crystal  space group  case  measured  functional  result
C$_{18}$H$_{10}$F$_2$N$_2$O$_4$  P$\bar{1}$  at 3 GPa  -  r²SCAN+D3(BJ)  lattice constant a 3.751 Å; lattice constant b 7.995 Å; lattice constant c 10.83 Å; density 1.887 g/cm³; mean distance to the nearest neighbour 1.172 Å; change in volume -11.81 %
ScInGa$_2$N$_4$  P4/mmm  -  -  r2SCAN  lattice constant a 4.446 Å; lattice constant c 4.426 Å; density 6.743 g/cm³; mean distance to the nearest neighbour 2.213 Å
Rh$_4$Ni  R$\bar{3}$m  -  -  PBEsol  lattice constant a 2.652 Å; lattice constant c 31.95 Å; density 12.04 g/cm³; mean distance to the nearest neighbour 2.593 Å
Ta$_4$N$_5$  I4/m  -  a = 6.835, c = 4.272 Å  r2SCAN  lattice constant a 6.872 Å; lattice constant c 4.274 Å; density 13.06 g/cm³; mean distance to the nearest neighbour 2.107 Å
YBiO4  I41/amd  -  -  r2SCAN  lattice constant a 7.312 Å; lattice constant c 6.996 Å; density 6.426 g/cm³; mean distance to the nearest neighbour 2.047 Å; shortest distance from O to its first shell of neighbours 1.998 Å; longest distance from O to its first shell of neighbours 1.998 Å
Al$_3$PAs$_2$  P$\bar{3}$m1  -  -  r2SCAN  lattice constant a 3.652 Å; lattice constant c 9.057 Å; density 4.155 g/cm³; mean distance to the nearest neighbour 2.574 Å
Ti5MoRu4  P4/mmm  -  -  r2SCAN  lattice constant a 3.073 Å; lattice constant c 15.54 Å; density 8.368 g/cm³; mean distance to the nearest neighbour 2.660 Å
Zr$_2$Mo$_3$WO$_{16}$  P1  -  -  r2SCAN  lattice constant a 6.991 Å; lattice constant b 6.997 Å; lattice constant c 7.489 Å; density 5.258 g/cm³; mean distance to the nearest neighbour 1.834 Å; shortest distance from W to its first shell of neighbours 1.717 Å
UCo$_2$Ge$_2$  I4/mmm  -  a = 4.008, c = 9.842 Å (diffraction)  PBEsol  lattice constant a 3.966 Å; lattice constant c 9.614 Å; density 11.01 g/cm³; mean distance to the nearest neighbour 2.455 Å; shortest distance from Ge to its first shell of neighbours 2.304 Å; longest distance from Ge to its first shell of neighbours 2.462 Å
Ga$_2$Al$_2$PAs$_3$  P3m1  -  -  r2SCAN  lattice constant a 3.965 Å; lattice constant c 13.05 Å; density 4.198 g/cm³; mean distance to the nearest neighbour 2.422 Å
GdAg$_3$Cl$_6$  R$\bar{3}$  -  -  PBE+U  lattice constant a 6.994 Å; lattice constant c 18.70 Å
Mg$_2$TiO$_4$  Imma  at 8 GPa  Mg2TiO4 (cubic, Fd-3m) at ambient pressure: density = 3520 kg/m³  HSE06  lattice constant a 5.786 Å; lattice constant b 11.88 Å; lattice constant c 8.290 Å; density 3.742 g/cm³; mean distance to the nearest neighbour 1.877 Å; shortest distance from Mg to its first shell of neighbours 2.008 Å
HfSnS$_4$  C2/m  -  -  r²SCAN+D3(BJ)  lattice constant a 12.09 Å; lattice constant b 3.631 Å; lattice constant c 6.365 Å; density 5.124 g/cm³; mean distance to the nearest neighbour 2.541 Å; β of the conventional cell 99.15 °
CH3N3O2S  P-1  -  a = 5.624, b = 5.95, c = 7.633 Å (single crystal, 120 K, single-crystal X-ray diffraction, on the paper's own axes)  HSE06+D3  lattice constant a 5.679 Å; lattice constant b 5.941 Å; lattice constant c 7.617 Å; density 1.761 g/cm³; mean distance to the nearest neighbour 1.210 Å; shortest distance from C to its first shell of neighbours 1.088 Å
monoclinic ZnWO$_4$  -  -2% biaxial strain in the (010) plane  ZnWO4 (P2/c): a = 4.693, b = 5.721, c = 4.928 Å (diffraction, on the paper's own axes); unstrained ZnWO4 (P2/c): density = 7.8 g/cm³ (experimental density)  HSE06  lattice constant a 4.610 Å; lattice constant b 5.877 Å; lattice constant c 4.831 Å; density 7.947 g/cm³; mean distance to the nearest neighbour 1.861 Å; shortest distance from O to its first shell of neighbours 1.785 Å
herzenbergite (SnS)  -  -  a = 4.329 Å (orthorhombic, a, setting, XRD, on the paper's own axes), density = 5.197 g/cm³ (herzenbergite, calculated from X-ray cell)  r2SCAN  lattice constant a 11.38 Å; lattice constant b 3.958 Å; lattice constant c 4.544 Å; density 4.893 g/cm³; mean distance to the nearest neighbour 2.635 Å; shortest distance from Sn to its first shell of neighbours 2.635 Å